Calculated properties

Task: estimate the CAM-B3LYP result for monoclinic RuPSe in P2_1/c.
Answer: calculated lowest direct band-gap energy E_dir 4.156 eV

Q: What does BLYP+U give for Cu2Ga2STe3 in C2?
A: The calculated lowest direct band-gap energy E_dir is 0.259 eV.

Task: estimate the HSE06 hybrid DFT result for beta-cristobalite SiO2 in I-42d.
Answer: calculated lowest direct band-gap energy E_dir 7.686 eV
In experiments on SiO2 (P42/mnm), the optical gap is 8.75 eV (single crystal, 290 K, optical absorption threshold).

Task: estimate the HSE06 hybrid DFT result for orthorhombic Al3PAsSb in C222.
Answer: calculated lowest direct band-gap energy E_dir 1.702 eV